{"formula": "MnP-type NiSi", "xc": "AM05", "remark": "doubtful: it includes the strain energy of another functional's geometry", "formation enthalpy [eV atom⁻¹]": -0.58, "experiment": "formation enthalpy = -85.772 kJ/mol"}
{"formula": "rhombohedral AlGaO3", "sg": "R3c, no. 161", "xc": "PBEsol+D3(BJ)", "remark": "doubtful: it includes the strain energy of another functional's geometry", "formation enthalpy [eV atom⁻¹]": -2.58}
{"formula": "orthorhombic BaZnOS", "sg": "Cmcm, no. 63", "xc": "optB88-vdW", "formation enthalpy [eV atom⁻¹]": -2.13}
{"formula": "WMo3S6Se2", "sg": "Pm", "xc": "r²SCAN", "remark": "doubtful: it includes the strain energy of another functional's geometry", "formation enthalpy [eV atom⁻¹]": -0.89}
{"formula": "GeBi2Se2Te2", "sg": "R3m", "case": "sheet, 1 layer", "xc": "PET-OMAD-S (machine-learned potential)", "remark": "doubtful: it includes the strain energy of another functional's geometry", "formation enthalpy [eV atom⁻¹]": -0.19}
{"formula": "tetragonal CaLi2", "sg": "I4/mmm, no. 139", "xc": "PBEsol", "formation enthalpy [eV atom⁻¹]": 0.01, "experiment": "CaLi2 (P63/mmc): formation enthalpy = -8.099 kJ/mol, or -0.02798 eV/atom (solution calorimetry in liquid Al)"}
{"formula": "monoclinic InAl2AsSb2", "sg": "Cm, no. 8", "xc": "PBE", "formation enthalpy [eV atom⁻¹]": -0.21}
{"formula": "Li2GeSe3", "sg": "Cc", "xc": "PET-MAD-S 1.6 (machine-learned potential)", "formation enthalpy [eV atom⁻¹]": -0.91}